When Cd₃Mg₃S₄Se₂ (P3m1, #156) is calculated with r2SCAN+D3(BJ) (remark: doubtful: it includes the strain energy of another functional's geometry), the formation energy is -1.20 eV/atom. We ran HISS+SOC on C₃GeSi₅Sn₃ (Cm, #8) ((001) biaxial strain, ε∥ = +3%, ε⊥ = 0) and found that its theoretical bandgap is 0.45 eV. We ran r2SCAN on the cobalt aluminum silicide CoAlSi (F4̄3m, #216) and found that its theoretical bandgap is 0.00 eV. When the potassium lithium magnesium sulfide KLiMgS₂ (I4̄m2, #119) is calculated with TASK, the theoretical direct gap Eg,dir is 5.471 eV. When the strontium zinc chloride SrZn₂Cl₆ (C2/m, #12) is calculated with r2SCAN, the electron effective mass m* is 0.52 m0. When the hafnium zirconium iodide HfZr₃I₈ (R3m, #160) is calculated with HSE06+D3, the lowest zone-centre optic mode frequency (negative when imaginary) is 70.64 cm^-1. We ran PBEsol on BeCd₂SSe₂ (P3m1, #156) and found that its atomic volume is 18.7 A^3/atom. We ran PET-OMat-S (machine-learned potential) on the lithium cadmium gallium sulfide LiCd₂GaS₄ (I4̄2m, #121) (-1.5% equibiaxial strain in (001)) and found that its ΔE vs. the undeformed cell is 1.648 meV atom⁻¹ and its mean biaxial stress (tension positive) is -0.761 GPa. We ran r2SCAN on the lithium lead antimonide Li₄PbSb₂ (R3̄m, #166) and found that its atomic volume is 22.7 A^3/atom. When TaNiGa (P-6m2) is calculated with WC (remark: doubtful: it includes the strain energy of another functional's geometry), the formation energy is -0.31 eV/atom. When unstrained SiO2 (quartz, P3121) is measured, the refractive index is 1.54 (at 633 nm). When unstrained SiO2 (α-quartz, P3121) is measured, the exciton binding energy is 0.6 eV (single crystal, approximate, absorption edge minus first exciton peak). When beta-cristobalite silicon(IV) oxide (I4̄2d, #122) (shear strain of +2.4% between the [110] and [001] directions) is calculated with HSE06+BSE, the Eb (lowest direct exciton) is 1.337 eV and the n at 589 nm including e–h interaction is 1.545. When the lanthanum nickel silicide LaNi₂Si₂ (I4/mmm, #139) is calculated with vdW-DF-cx, the atomic volume is 16.1 A^3/atom. We ran r2SCAN on Al₂BaSe₆Si (P1, #1) (+2.4% equibiaxial strain in (010)) and found that its ΔE vs. the undeformed cell is 5.214 meV atom⁻¹ and its mean biaxial stress (tension positive) is 1.240 GPa. We ran LAK on CaMgYZn intermetallic (P4mm, #99) and found that its theoretical bandgap is 0.00 eV. When PCl2Br (P1) is calculated with LDA, the static dielectric constant ε0 is 5.6. We ran PBEsol on VPd₂Au intermetallic (P4/mmm, #123) and found that its density of states within about 0.2 eV of the Fermi energy is 0.844 states/eV per atom and its avg. Fermi velocity vF is 4.260 10⁵ m/s. We ran r2SCAN on TaRh₂Zn intermetallic (P4/mmm, #123) and found that its ρλ perpendicular to the c-axis is 8.809 10⁻¹⁶ Ω m² and its ρλ along the c-axis is 7.576 10⁻¹⁶ Ω m². When CCaFLiO₃ (P6̄m2, #187) is calculated with r2SCANh, the theoretical bandgap is 5.38 eV. When TiSi3Ge4 (Pm) is calculated with HLE17, the density of states within about 0.2 eV of the Fermi energy is 0.237 states/eV per atom. When LiBaBi intermetallic (P6₃/mmc, #194) is calculated with r2SCAN, the formation energy is -1.04 eV/atom. When Rh₇Ga intermetallic (Fm3̄m, #225) (+2.4% strain applied along the [001] axis) is calculated with HSE06, the density of states within about 0.2 eV of the Fermi energy is 0.809 states/eV per atom, the ΔE vs. the undeformed cell is 5.971 meV atom⁻¹ and the σ_uniaxial (tensile > 0) is 6.048 GPa. We ran PET-MAD-S 1.6 (machine-learned potential) on HgMg4STe4 (R3m) and found that its GH is 13.56 GPa, its Young's modulus (Voigt–Reuss–Hill average) is 36.45 GPa, its C11 is 60.33 GPa, its C12 is 28.49 GPa, its C13 is 25.96 GPa and its C33 is 69.61 GPa. When HfV3B8 (P6/mmm) is calculated with PBEsol, the density of states within about 0.4 eV of the Fermi energy is 0.341 states/eV per atom, the GH is 254.6 GPa, the Young's modulus (Voigt–Reuss–Hill average) is 589.7 GPa, the C11 is 678.1 GPa, the C12 is 107.0 GPa and the C13 is 134.3 GPa. As measured, SrZrO3 (Pnma) has a formation enthalpy of -3.686 eV/atom (298 K). When SrZrO₃ (strontium zirconium oxide) (C2/m, #12) is calculated with SCAN+rVV10, the formation energy is -3.60 eV/atom. When the magnesium cadmium oxide MgCd₂O₃ (P3m1, #156) is calculated with r2SCAN, the lowest zone-centre optic mode frequency (negative when imaginary) is 39.11 cm^-1, the average lattice thermal conductivity at room temperature is 13.27 W/m-K, the basal-plane (⊥ c) lattice thermal conductivity at room temperature is 15.72 W/m-K, the c-axis component of the lattice thermal conductivity tensor at room temperature is 8.353 W/m-K and the lattice thermal conductivity (κxx + κyy + κzz)/3 at room temperature with one isotope per element is 13.82 W/m-K. As measured, unstrained Sb2SeTe2 (R-3m) has a band gap of 0.34 eV (296 K, optical transmission). We ran HSE06+D3(BJ) on tetradymite-type Sb₂SeTe₂ (shear strain of +2.25% between the [11̄00] and [0001] directions) (remark: doubtful: the gap is so narrow that the bands may be crossed or inverted) and found that its theoretical bandgap is 0.05 eV. When ScNi₅ intermetallic (F4̄3m, #216) is calculated with PBEsol, the ν (Hill average) is 0.296, the vL (polycrystal) is 6.213 km/s, the transverse elastic wave velocity in the polycrystal is 3.342 km/s and the θD from elastic constants is 486.4 K. When monoclinic aluminum orthoniobate (+2% equibiaxial strain in (001)) is calculated with r2SCAN, the ΔE vs. the undeformed cell is 11.16 meV atom⁻¹ and the mean biaxial stress (tension positive) is 7.330 GPa. We ran PBEsol on Hg₂Mg₂Se₃Te (Cm, #8) and found that its transverse elastic wave velocity in the polycrystal is 1.538 km/s and its θD from elastic constants is 168.0 K. When BCNa (P6₃/mmc, #194) is calculated with PBEsol, the optical transition energy (median) is 3.130 eV. When GeNbSi₅Ta₂ (C2, #5) is calculated with PET-OMat-S (machine-learned potential), the bulk elastic modulus is 173 GPa. When Y₄Au₃Li intermetallic (P4/mmm, #123) ((001) biaxial strain, ε∥ = +2.4%, ε⊥ = 0) is calculated with r2SCAN (remark: without LO-TO splitting), the top zone-centre optical mode is 301 cm^-1.